Computed values

C₃H₃N₇S₃ (P1̄, triclinic) | HISS | computed bandgap: 2.15 eV
In4Ga2P3As3 (P-4m2) | DFT-PBEsol | elastic modulus C33: 96.17 GPa | elastic modulus C44: 42.85 GPa | polycrystalline Poisson's ratio ν (Hill average): 0.280 | empirical Vickers hardness estimate: 5.047 GPa | speed of sound (longitudinal, polycrystalline): 4.631 km/s | aggregate shear-wave velocity VS: 2.561 km/s
Ag4 Fe11 Mn1 Ni2 Pd2 (I4mm, tetragonal) | DFT-r2SCAN | ΔHf: 0.13 eV atom⁻¹
C11H7N (P21) | rVV10 | mean atomic volume: 9.8 A^3/atom; vs experiment: volume 10.20 Å³/atom (100 K, diffraction)
Mo₄AlRuN₂ (molybdenum aluminum ruthenium nitride) (P6̄m2, hexagonal), uniaxial strain ε = -1.5% along [112̄0] | DFT-r2SCAN | DOS within ~0.2 eV of EF: 0.597 states/eV per atom | strain-induced change in total energy: 1.665 meV atom⁻¹ | tension-positive uniaxial stress: -3.353 GPa
As1 Ba1 F1 Hg1 (P4/nmm, tetragonal), under 3 GPa | DFT-r2SCAN | mean atomic volume: 22.2 A^3/atom
Ruddlesden-Popper Ba₂SnO₄ (I4/mmm, tetragonal) | SCAN | median photon energy hν for optical transitions: 8.988 eV
Cl2 Hf1 I4 Zr1 (C2, monoclinic), ε_biax = -1% in the (001) plane | r2SCAN+D3(BJ) | mean atomic volume: 34.8 A^3/atom
Zr-Ag-Zn compound ZrAgZn₂ (Fm3̄m, cubic) | PET-OMat-S (machine-learned potential) | ΔHf: -0.19 eV atom⁻¹
ZnAl2O4 (Cmcm) | DFT-PBEsol | energy at which optical absorption first reaches 10 per micrometre: 5.126 eV | spectral reflectance at 589 nm: 10.84 % | optical constant n at 589 nm: 1.982 | extinction coefficient k at 589 nm: 0.000 | optical constant n at 193 nm: 2.262 | extinction coefficient k at 193 nm: 0.407; vs experiment: ZnAl2O4 (gahnite (spinel), Fd-3m): refractive index 1.805 (at 589 nm, natural mineral)
AgCu4NiBi2 (Pm) | PET-OMat-S (machine-learned potential) | ΔHf: 0.13 eV atom⁻¹
B4 C2 Ni3 Rh1 Y2 (C222, orthorhombic) | DFT-PBEsol | mean atomic volume: 10.9 A^3/atom